r2SCAN meta-GGA predicts that Ba3 Gd2 P4 S16 in Pbcn has an E_f of -1.38 eV per atom.

vdW-DF-cx gives Ge3 Ni1 Y1 in Cmmm an E_f of -0.65 eV per atom.

HSEsol gives chalcopyrite MgSiP2 an E_f of -0.49 eV per atom.

Experiment gives Ag2 Ge1 S3 (Cmc21) a formation enthalpy of -198 kJ/mol, or -0.342 eV/atom (298 K, EMF). vdW-DF3-opt2 predicts that Ag2 Ge1 S3 in Cmc2_1 has an E_f of -0.23 eV per atom.

In the lab, ScPt (Pm-3m) shows a formation enthalpy of -209.6 kJ/mol. MS2 gives CsCl-type ScPt an E_f of -1.20 eV per atom.

DFT (PBE) predicts that Sr4V2O4(Se2O5)(SeO3)4 in Fdd2 has an E_f of -1.78 eV per atom.

MACE-MPA-0 (a learned potential that was trained on PBE), at its own relaxed structure and not DFT's gives Gd5 Si3 in P6_3/mcm an E_f of -0.66 eV per atom.

Experiment gives YPd3 (Pm-3m) a formation enthalpy of -316 kJ/mol (direct synthesis calorimetry). RPA gives L12 YPd3 in Pm-3m (r2SCAN-optimized structure) an E_f of -0.92 eV per atom.

BLYP predicts that Zn2In2S5 in R3m has an E_f of -0.64 eV per atom.

In experiments on Cl3 V1 (R-3), the formation enthalpy is -580.8 kJ/mol (298 K, standard value quoted from the CRC Handbook). PBE+U gives Cl3 V1 in R-3 an E_f of -1.50 eV per atom.

r²SCAN, corrected for spin-orbit coupling predicts that fangite (Tl3AsS4) has an E_f of -0.33 eV per atom.

vdW-DF-cx gives A15 V3Ir an E_f of -0.50 eV per atom.

r2SCAN meta-GGA predicts that BaHgS2 in Pmc21 has an E_f of -1.39 eV per atom.

Experiment gives SbO2 (Pna21) a formation enthalpy of -214 kcal/mol for Sb2O4 (orthorhombic, 298 K). revPBE predicts that SbO2 in Pna21 has an E_f of -1.15 eV per atom.

PBE+D3 gives C15 LaRu2 in Fd-3m an E_f of -0.09 eV per atom.

Experiment gives MoN (phase not stated) a formation enthalpy of -70 kJ/mol, or -0.363 eV/atom. r2SCAN meta-GGA gives delta-MoN in P6_3mc an E_f of -0.52 eV per atom.